A two-dimensional crystal of ZrSSe was studied in HSEsol (remark: doubtful), where its electron affinity equals 5.63 eV.
cubic HfN (hafnium nitride) in Fm$\bar{3}$m (cell parameters taken from TiN) was studied in MACE-MPA-0 (machine-learned potential), where its Hill shear modulus equals 227.2 GPa, its E$_{VRH}$ equals 602.4 GPa, its single-crystal elastic constant C11 equals 1151 GPa, its single-crystal elastic constant C12 equals 287.9 GPa, its single-crystal elastic constant C44 equals 143.4 GPa and its VRH Poisson's ratio equals 0.326. When unstrained HfN (cubic, Fm-3m) is measured, the shear modulus is 202 GPa and the Poisson's ratio is 0.25. When unstrained HfN (fcc, Fm-3m) is measured, the Young's modulus is 530 GPa.
InMnO3 in Pnma was studied in PET-OMat-S (machine-learned potential), where its volume equals 11.4 Å³ per atom.
orthorhombic CrMnC$_{2}$ in Amm2 was studied in PW91 (remark: doubtful: it includes the strain energy of another functional's geometry), where its E$_{f}$ equals 0.38 eV per atom.
trigonal Zn$_{2}$Cd$_{3}$MgS$_{6}$ in P3m1 (under uniaxial strain of +1.5% in the [1$\bar{1}$00] direction) was studied in PET-OMat-S (machine-learned potential), where its strain energy equals 0.974 meV per atom and its axial stress under uniaxial loading (tensile positive) equals 0.877 GPa.
cubic Y$_{4}$Sb$_{2}$S$_{3}$ in P$\bar{4}$3m was studied in DFT-LDA (remark: doubtful: it includes the strain energy of another functional's geometry), where its E$_{f}$ equals -1.07 eV per atom.
Within rVV10, L12-ordered AgCu$_{3}$ (+2% (001) biaxial strain) is found to have an average band velocity magnitude at E$_{F}$ of 8.565 10⁵ m/s.
LaBiAl2O6 in P-3m1 was studied in GGA-PBEsol, where its theoretical energy band gap equals 2.12 eV.
monoclinic GaAl$_{2}$In$_{3}$N$_{3}$As$_{3}$ in Cm was studied in PET-MAD-S 1.6 (machine-learned potential), where its lowest optical-branch frequency at the BZ center (negative for an imaginary mode) equals 80.09 cm⁻¹.
cubic MoZnSr$_{2}$O$_{6}$ in Fm$\bar{3}$m (+2.25% biaxial strain in (110), no Poisson relaxation) was studied in GGA-PBE, where its theoretical energy band gap equals 2.10 eV. When unstrained MoZnSr2O6 (I4/m) is measured, the band gap is 2.7 eV (powder, diffuse reflectance).
α-titanium in P6$_{3}$/mmc ([0001]–[1$\bar{1}$00] shear strain: +1.8%) was studied in r²SCAN (remark: doubtful: differences from other cells or methods may come from unequal k-meshes, smearings or other settings; without LO-TO splitting), where its top zone-centre optical mode equals 171 cm⁻¹.
orthorhombic GaCa in Cmcm was studied in GGA-PBE (remark: doubtful), where its average band velocity magnitude at E$_{F}$ equals 5.102 10⁵ m/s.
orthorhombic Mg$_{3}$PAs in Pmm2 was studied in DFT-LDA (remark: without LO-TO splitting), where its top zone-centre optical mode equals 374 cm⁻¹.
Within r2SCAN+rVV10+SOC, tetragonal Cd$_{2}$SeTe in P$\bar{4}$m2 is found to have an E$_{f}$ of -0.60 eV per atom.
trigonal SnTiTe$_{4}$ in P3m1 was studied in rVV10, where its D$_{calc}$ equals 5.977 g/cm3, its average nearest-neighbor distance equals 2.917 Å, its a-axis lattice constant equals 4.041 Å, its cell length c equals 13.30 Å and its mean distance d$_{avg}$ of the 6 nearest atoms from the Ti site equals 2.846 Å.
Within MS2, GdScO3 in Pnma (+3% uniaxial strain along [100]) is found to have a m$_{h}$* (harmonic average over directions) of 1.014 m₀ and a maximum spin magnetic moment on a single atom of 6.829 μB.
Within Vashishta (force field), beta-cristobalite silica in I$\bar{4}$2d is found to have a volume of 14.5 Å³ per atom. In experiments on SiO2 (P3121), the volume is 12.58 Å³/atom (diffraction).
Within PBE+U, NiZrO3 in R-3 is found to have a net magnetization of 0.00 μB/atom.
hexagonal Cu$_{2}$PI in P$\bar{6}$m2 was studied in DFT-LDA, where its volume equals 21.1 Å³ per atom.
Within GFN1-xTB (tight binding), Ge (germanium) is found to have a theoretical Vickers hardness (H$_{v}$, empirical model) of 4.996 GPa, a v$_{L}$ (polycrystal) of 4.789 km s⁻¹, a transverse elastic wave velocity in the polycrystal of 2.587 km s⁻¹ and a Debye temperature (elastic) of 296.4 K. Experiment gives it a microindentation hardness of 800 kgf/mm², or 7.85 GPa (single crystal), a longitudinal speed of sound of 5.41 km/s, a transverse speed of sound of 3.1 km/s (293 K) and a Debye temperature of 360 K (approximate value).
Within PBE0@PBE, δ-GaSe in P63mc (+1.5% biaxial strain in the (0001) plane) is found to have a theoretical min. direct gap of 1.748 eV. When GaSe (P63mc) is measured, the band gap is 2.3 eV (film, 3 layers, 77 K, scanning tunnelling spectroscopy).
monoclinic Al$_{8}$P$_{7}$As in Cm was studied in DFT-LDA (remark: doubtful: it includes the strain energy of another functional's geometry), where its E$_{f}$ equals -0.59 eV per atom.
Within GGA-PBEsol, trigonal Nb$_{2}$ZrC$_{3}$ in P$\bar{3}$m1 is found to have a D$_{calc}$ of 7.518 g/cm3, an average nearest-neighbor distance of 2.247 Å, an a-axis lattice constant of 3.195 Å, a cell length c of 7.825 Å and a mean distance d$_{avg}$ of the 6 nearest atoms from the Nb site of 2.236 Å.
L12-ordered Fe$_{3}$Pt was studied in WC, where its net magnetization equals 2.11 μB/atom. Experimentally, it has a saturation moment per atom of 2.24 μB (Cu3Au type, 0 K, ordered state).
Within GGA-PBE, cubic Zr$_{8}$CaSr$_{7}$O$_{24}$ in Pm$\bar{3}$m is found to have a conduction-band effective mass of 0.51 m₀.
Within SevenNet-0+D3(BJ) (machine-learned potential), tetragonal Sc$_{2}$AsPO$_{8}$ in I$\bar{4}$m2 is found to have a Hill shear modulus of 67.28 GPa, an E$_{VRH}$ of 176.4 GPa, a single-crystal elastic constant C11 of 253.6 GPa, a single-crystal elastic constant C12 of 65.10 GPa, a single-crystal elastic constant C13 of 110.6 GPa and a single-crystal elastic constant C33 of 352.8 GPa.
MnZnH4 in Cmmm was studied in GGA-PBE, where its net magnetization equals 0.48 μB/atom.
C15 V$_{2}$Zr in Fd$\bar{3}$m was studied in GGA-PBEsol, where its volume equals 15.9 Å³ per atom. As measured, it has a volume of 17.09 Å³/atom (diffraction).
ScGaTe3 in P3m1 was studied in DFT-LDA, where its E$_{f}$ equals -0.50 eV per atom.
Within GGA-PBE, orthorhombic TiHfPb$_{2}$O$_{6}$ in Pmm2 (remark: doubtful) is found to have a mean distance d$_{avg}$ of the 5 nearest atoms from the Hf site of 2.058 Å.
Within GGA-PBEsol, orthorhombic Ta$_{2}$O$_{5}$ (tantalum pentoxide) in Pmmn (+0.5% (100) biaxial strain) is found to have a longest O bond length in the first coordination shell of 2.205 Å and a strain component in the direction normal to (100) of -0.414 %.
tetragonal HfZrPb$_{2}$O$_{6}$ in P4/mmm was studied in GGA-PBE (remark: without LO-TO splitting), where its top zone-centre optical mode equals 731 cm⁻¹.